Simulation summary

With PBE, we obtain for B1 ZrN a single-crystal elastic constant C44 of 116.4 GPa, a ν_H of 0.252, a longitudinal sound velocity v_l (polycrystalline) of 7.891 km s⁻¹, a S-wave velocity of the polycrystalline material of 4.542 km s⁻¹ and a Debye temperature (elastic) of 653.4 K. Measurements on it find a C44 of 138 GPa (295 K, neutron scattering), a Poisson's ratio of 0.25 and a Debye temperature of 515 K (calorimetric, heat capacity).
With PBE, we obtain for Na6BiAs (sodium bismuth arsenide) [P4/mmm] (remark: doubtful) a single-crystal elastic constant C44 of 21.53 GPa, a ν_H of 0.297, a longitudinal sound velocity v_l (polycrystalline) of 3.189 km s⁻¹, a S-wave velocity of the polycrystalline material of 1.712 km s⁻¹ and a Debye temperature (elastic) of 192.7 K.